[CHGNet 0.3.0+D3(BJ) (machine-learned potential)] FeSi2 in Cmce, -2% biaxial strain in the (010) plane: volume per atom = 11.9 A^3/atom [measured: unstrained FeSi2 (Cmce): volume 12.54 Å³/atom (diffraction)]
[PBEsol] WC-type molybdenum monocarbide, under biaxial strain of +1.5% in the (0001) plane: volume per atom = 10.4 A^3/atom
[MACE-MPA-0 (machine-learned potential)] Ir4PtNi in Pm: volume per atom = 14.1 A^3/atom
[r²SCAN+rVV10] FePt3 in R-3m: volume per atom = 14.5 A^3/atom [measured: FePt3 (Pm-3m): volume 14.42 Å³/atom (diffraction)]